| Crystal | Space group | System | Theory | Remark | Result | experiment |
|---|---|---|---|---|---|---|
| CaHo2O4 | #227 | - | HSE06, of the electrons alone, at long wavelengths | - | refractive index (RI) 1.818; birefringence 0.000 | - |
| HgTaTe2 | #166 | - | r²SCAN+rVV10 | - | density 9.41 g/cm^3; energy relative to competing phases 65 meV per atom; cohesive energy of the solid 3.78 eV per atom; electronic DOS g(E_F) 0.47 per eV per atom | - |
| ZrV3O9 | #9 | - | r²SCAN+U | - | net magnetic moment μ 0.00 Bohr magnetons per atom | - |
| Ca2Al7 | R-3m | (01-18) surface | DFT (r2SCAN) | - | E_surf 0.92 J/m² | - |
| rock-salt lead selenide(100) surface | - | - | r²SCAN+rVV10 | - | semi-local DFT electron affinity (EA) 3.85 eV; ionisation potential from a semi-local functional 4.43 eV | PbSe (Fm-3m): electron affinity = 4.2 eV |
| RaSi4O9 | #188 | - | DFT (r2SCAN) | - | density 4.57 g/cm^3; energy relative to competing phases 11 meV per atom; cohesive energy of the solid 6.32 eV per atom | - |
| RbBaP | #129 | - | hybrid DFT (HSE06) | - | net magnetic moment μ 0.00 Bohr magnetons per atom | - |
| AgZn2BO4 | I-42m | gap: HSE06, wavelength: 589, thickness: 500 | r²SCAN with independent particles and HSE06's gap, at 589 nm | - | refractive index at 589 nm (for photon energies below the direct gap) 2.03; birefringence Δn at 589 nm for a photon energy below the direct gap 0.040 | - |
| ErPd2Si2 | #139 | - | RPBE | +1.89 eV on another face | DFT-RPBE ΔΔE_ads(H − S) 1.03 eV | - |
| Ba3Cu4Sb4(601) surface | #12 | - | DFT (r2SCAN) | - | workfunction 3.43 eV | - |
| Hg3TiO2F6 | R-3m | - | HSE06+D3 | - | net magnetic moment μ 0.00 Bohr magnetons per atom | - |
| Pt3In2 | #194 | - | r²SCAN+rVV10 | - | formation enthalpy -0.57 eV per atom | - |
| SrNdCuS3 | Pnma | - | DFT (r2SCAN) | - | electronic contribution to the dielectric constant from r2SCAN 6.79 | - |
| SnIrSe | #14 | - | hybrid DFT (HSE06) | - | calculated bandgap energy 0.91 eV | - |
| Fe5Ni2 | #139 | - | DFT (r2SCAN) | - | net magnetic moment μ 2.26 Bohr magnetons per atom | - |
| zinc telluride(11-22) surface | #186 | - | r²SCAN+rVV10 | - | E_surf 0.50 J/m² | ZnTe (F-43m): surface energy = 0.56 J/m² ((110) face, fracture energy, fracture experiments) |
| wolframite-type manganese molybdate | - | - | hybrid DFT (HSE06) | - | calculated bandgap energy 2.16 eV | - |
| Th5Pb3(10-12) surface | #193 | - | DFT (r2SCAN) | on (10−12), with the saddle 0.37 eV below the gas | activation barrier E_a for dissociative adsorption of NH3(g) calculated with the r2SCAN functional 0.00 eV | - |
| strontium aluminate | #4 | neutral Al vacancy defect | r²SCAN+rVV10 | - | total magnetic moment change ΔM upon vacancy formation 1 Bohr magnetons | - |
| Cu7InCr8O32 | #2 | - | r²SCAN+U | the magnetic order is undecided | net magnetic moment μ 0.08 Bohr magnetons per atom | - |
| Ca7Pb3O2(010) surface | #65 | - | DFT (r2SCAN) | - | molecular N2 adsorption energy (DFT, r2SCAN) -0.26 eV | - |
| Sr3CaHf4O12(101) surface | #123 | - | DFT (r2SCAN) | perhaps lowered by a distortion | E_surf 1.28 J/m² | - |
| Mn4Co3 | R-3 | (14-50) surface | DFT (r2SCAN) | - | molecular H2O adsorption energy (DFT, r2SCAN) -0.51 eV | - |
| YIr3B2 | #191 | - | DFT (r2SCAN) | - | volume 13.4 Å^3/atom | YIr3B2 (C2/m): volume = 13.18 Å³/atom (diffraction) |
| Sr2Cd3Ga | #8 | - | DFT (r2SCAN) | - | volume 27.6 Å^3/atom | - |
| Ag2CuSnS4(213) surface | #121 | - | r²SCAN+rVV10 | - | E_surf 0.61 J/m² | - |
| CrAg20Au15 | #25 | - | DFT (r2SCAN) | - | formation enthalpy -0.05 eV per atom | - |
| ZrHg(101) surface | #123 | - | DFT (r2SCAN) | - | workfunction 4.23 eV | - |
| RbCd(NO2)3 | #146 | - | r²SCAN+rVV10 | - | shear elastic modulus 17 GPa; Young's modulus 44 GPa | - |
| Hg8Bi | #2 | - | DFT-LDA | - | shear elastic modulus 8 GPa; Young's modulus 22 GPa | - |
| CaAl5 | #63 | - | DFT (r2SCAN) | - | bulk elastic modulus 64 GPa | - |
| ScIn3S6 | #146 | neutral Sc vacancy defect, Sc-rich regime | r²SCAN+rVV10 | - | formation energy E_f 8.03 eV | - |